Ga2BaGe2 (I4/mmm) by DFT-HSE06 -> atomic volume 24 Å³ per atom
Ga5P4Bi (R3m) by GFN1-xTB (tight binding) -> atomic volume 25 Å³ per atom
SnRh3CaGe (P-6m2) by DFT-PBEsol -> atomic volume 18 Å³ per atom
Pb2CdSn2S5 (R-3m), +0.75% biaxial strain in the (0001) plane by DFT-r2SCAN -> atomic volume 25 Å³ per atom
LiAg (R-3m) by PET-OMat-S (machine-learned potential) -> atomic volume 17 Å³ per atom; vs experiment: LiAg (Pm-3m): volume 15.90 Å³/atom (diffraction)
ordered Zn0.75Cd0.25S (Amm2) by DFT-PBEsol -> atomic volume 22 Å³ per atom
In2PBi (I-42d) by vdW-DF2 -> atomic volume 36 Å³ per atom
In2Pt4YCa (P-6m2) by DFT-HSE06 -> atomic volume 20 Å³ per atom
Cd2SeTe (P3m1) by HISS+SOC -> atomic volume 32 Å³ per atom
SrAg2GeSi (I4mm) by DFT-r2SCAN -> atomic volume 21 Å³ per atom
silver aluminum disulfide (AgAlS2) (R-3m) by MACE-MPA-0 (machine-learned potential) -> atomic volume 20 Å³ per atom; vs experiment: AgAlS2 (P3m1): volume 18.14 Å³/atom (diffraction)
Cu2SrSi2 (Fmmm) by PET-OMAD-S (machine-learned potential) -> atomic volume 17 Å³ per atom; vs experiment: Cu2SrSi2 (I4/mmm): volume 17.64 Å³/atom (diffraction)
CaTiO3 (R3c) by DFT-r2SCAN -> atomic volume 11 Å³ per atom; vs experiment: CaTiO3 (Pnma): volume 11.17 Å³/atom (diffraction)
In3GaAl2P6 (P3m1) by DFT-r2SCAN -> atomic volume 23 Å³ per atom
Hf2ZrCaO7 (C2), +1% biaxial strain in the (001) plane by r2SCAN+rVV10 -> atomic volume 15 Å³ per atom
H3SBr (R3m), -3% uniaxial strain along [1-100] by PET-OMat-S+D3(BJ) (machine-learned potential) -> atomic volume 15 Å³ per atom